Q: What does HSEsol give for ErPdBi in F-43m?
A: The V/N is 23.5 Å³ per atom.

As measured, TaB2 (P6/mmm) has a volume of 8.81 Å³/atom (diffraction).
Task: estimate the HSE06+D3 result for AlB2-type TaB2 in P6/mmm.
Answer: V/N 8.8 Å³ per atom

Q: What does revPBE+D3 give for HfAu2 in I4/mmm?
A: The V/N is 17.9 Å³ per atom.

Measurements on HoIr (Pm-3m) find a volume of 19.36 Å³/atom (diffraction).
Task: estimate the r2SCAN+D3 result for HoIr in Pm-3m.
Answer: V/N 19.1 Å³ per atom

As measured, MgSiP2 (I-42d) has a volume of 20.65 Å³/atom (diffraction).
Q: What does PBE0 give for chalcopyrite MgSiP2?
A: The V/N is 20.8 Å³ per atom.

As measured, ErFeO3 (Pnma) has a volume of 11.15 Å³/atom (diffraction).
Task: estimate the r2SCAN result for ErFeO3 orthoferrite.
Answer: V/N 11.0 Å³ per atom

Q: What does LDA give for Bi2CdS4 in C2/m?
A: The V/N is 23.1 Å³ per atom.

When VBO3 (R-3c) is measured, the volume is 8.64 Å³/atom (diffraction).
Q: What does r2SCAN0 give for calcite-type VBO3 in R-3c?
A: The V/N is 8.8 Å³ per atom.

As measured, EuTiO3 (Pm-3m) has a volume of 11.91 Å³/atom (diffraction).
Q: What does r2SCAN0 give for EuTiO3 in Pm-3m?
A: The V/N is 11.7 Å³ per atom.

Experiment gives FeWO4 (P2/c) a volume of 11.66 Å³/atom (diffraction).
Task: estimate the revTPSS result for ferberite (FeWO4) in P2/c.
Answer: V/N 11.0 Å³ per atom

Q: What does MS2 give for spinel Sn3N4 in Fd-3m?
A: The V/N is 13.4 Å³ per atom.

Q: What does HSE06+D3 give for ThCr2Si2-type BaPd2As2?
A: The V/N is 19.7 Å³ per atom.

When Be (P63/mmc) is measured, the volume is 8.11 Å³/atom (diffraction).
Q: What does rev-vdW-DF2 give for Be in P6_3/mmc?
A: The V/N is 7.9 Å³ per atom.

In the lab, Sm2Ti2O5S2 (I4/mmm) shows a volume of 15.22 Å³/atom (diffraction).
Q: What does revPBE+D3 give for Sm2Ti2O5S2 in I4/mmm?
A: The V/N is 15.2 Å³ per atom.

In the lab, BiCdO2Cl (P21/m) shows a volume of 18.65 Å³/atom (293 K, diffraction).
Q: What does PBE give for BiCdO2Cl in P2_1/m?
A: The V/N is 20.9 Å³ per atom.

Measurements on OsTe2 (Pa-3) find a volume of 21.81 Å³/atom (diffraction).
Task: estimate the HSEsol result for OsTe2 in Pa-3.
Answer: V/N 21.4 Å³ per atom